First-principles data

Task: estimate the PBEsol result for Sr3V2O8 in R-3m (+1.2% uniaxial strain along [0001]).
Answer: strain energy 0.914 meV per atom and applied uniaxial stress (σ > 0 for tension) 1.867 GPa

Q: What does PET-OMat-S (machine-learned potential) give for gallium aluminum nitride (GaAlN2) in P3m1 (+1.5% uniaxial strain along [0001], other dimensions held)?
A: The strain energy is 2.789 meV per atom and the applied uniaxial stress (σ > 0 for tension) is 5.343 GPa.

Q: What does SevenNet-l3i5 (machine-learned potential) give for V2CO in R-3m (-1.5% biaxial strain in the (0001) plane)?
A: The cell volume per atom is 9.9 Å^3/atom.

Task: estimate the MACE-MPA-0+D3(BJ) (machine-learned potential) result for potassium lithium sulfide (KLiS2) in P6_3/mmc (remark: without LO-TO splitting).
Answer: top zone-centre optical mode 437 cm^-1

Task: estimate the r2SCAN result for cadmium zinc sulfide (Cd2ZnS3) in I-4m2 (+3% uniaxial strain along [100], other dimensions held).
Answer: CBM effective mass 0.16 m₀

Task: estimate the PBE+D3(BJ) result for AuInSe2 in P3m1 (remark: doubtful).
Answer: ⟨vF⟩ 3.745 10⁵ m/s

Task: estimate the PBE result for manganese cobalt silicide (Mn3CoSi4) in R3 (-3% uniaxial strain along [0001]) (remark: doubtful).
Answer: strain energy 11.27 meV per atom

Task: estimate the PBEsol result for Sn5SSe9 in P3m1 (remark: doubtful: it includes the strain energy of another functional's geometry).
Answer: formation enthalpy -0.36 eV per atom

Task: estimate the rVV10 result for InB2P3 in Fmm2.
Answer: electronic DOS in a window of about ±0.2 eV centered on the Fermi energy 0.074 states/eV per atom

Q: What does PBEsol give for intermetallic Zr2Co2In in P4/mbm?
A: The cell volume per atom is 16.4 Å^3/atom.

Task: estimate the r2SCAN result for spinel CoRh2O4 (+2% biaxial strain in the (001) plane, other dimensions held).
Answer: maximum site-projected spin moment 2.581 μ_B and avg. in-plane stress (+ = tension) 8.029 GPa
Experimentally, CoRh2O4 (Fd-3m) has an ordered moment of 3.11 μB (for Co, at 4 K, by neutron diffraction, on a powder).

Q: What does PBE give for Mg2SSe in R3m?
A: The E − E(P-4m2 ordering) is 2.240 meV per atom.